When WTa$_5$Cr$_2$N$_8$ (No. 12) (spin-restricted) is calculated with DFT-PBEsol, the theoretical bandgap energy is 0.00 eV.

When HfZrO4 (P21212) is calculated with HSE06@PBE, the theoretical bandgap energy is 6.36 eV.

We ran AM05 on CoPdGe (No. 129) and found that its theoretical bandgap energy is 0.00 eV.

In the lab, LiBO2 (P21/c) shows an optical gap of 7.56 eV (vacuum-UV transmission cutoff). We ran HSE06@PBE on LiBO2 (P21/c) and found that its theoretical bandgap energy is 7.45 eV.

We ran DFT-PBEsol on ordered AgTa$_{0.5}$Nb$_{0.5}$O$_3$ (No. 146) and found that its theoretical bandgap energy is 1.61 eV.

As measured, Ga4PAs3 (alloy, F-43m) has a band gap of 1.72 eV (film, photoluminescence). We ran r2SCAN+D3(BJ) on Ga4PAs3 (Pm) (at 1 GPa) and found that its theoretical bandgap energy is 1.20 eV.

We ran HSE06@PBE on Ge$_2$SiN$_4$ (No. 122) and found that its theoretical bandgap energy is 3.94 eV.

When Mg4TiSiO8 (P3m1) is calculated with DFT-PBEsol, the theoretical bandgap energy is 4.52 eV.

When a sheet of MnTiCl6 (+2.4% biaxial strain in its plane) is calculated with HSEsol, the theoretical bandgap energy is 2.42 eV.

When GaTe0.5Se0.5 (alloy, monoclinic, C2/m) is measured, the band gap is 1.8 eV (nanostructure, photoluminescence). When ordered GaTe$_{0.5}$Se$_{0.5}$ (No. 164) is calculated with DFT-HSE06, the theoretical bandgap energy is 1.13 eV.

As measured, unstrained AlN (wurtzite, P63mc) has a band gap of 6.0 eV (300 K). We ran HSEsol on aluminum nitride (AlN) (No. 194) (+1.5% [11$\bar{2}$0] uniaxial strain) and found that its theoretical bandgap energy is 6.10 eV.

Measurements on PbTe (rock salt, Fm-3m) find a band gap of 0.19 eV (4 K, earlier experiment). When lead telluride (PbTe) (No. 63) is calculated with DFT (LDA), the theoretical bandgap energy is 0.56 eV.

When SiO2 (quartz, P3121) is measured, the band gap is 9.0 eV (approximate). When SiO2 (P6222) is calculated with DFT-r2SCAN, the theoretical bandgap energy is 6.29 eV.

In experiments on unstrained Ba2ZrTiO6 (alloy, Pm-3m), the band gap is 3.3 eV (diffuse reflectance). When Ba2ZrTiO6 (Pmm2) (+1.5% uniaxial strain along [001]) is calculated with AM05, the theoretical bandgap energy is 2.40 eV.

We ran DFT-HSE06 on Mg$_5$ZnO$_6$ (No. 10) ([001]–[100] shear strain: +0.75%) and found that its theoretical bandgap energy is 5.19 eV.

When a two-dimensional structure of Mo$_3$SnTe$_8$ (+2.4% equibiaxial in-plane strain) is calculated with DFT (LDA), the theoretical bandgap energy is 0.00 eV.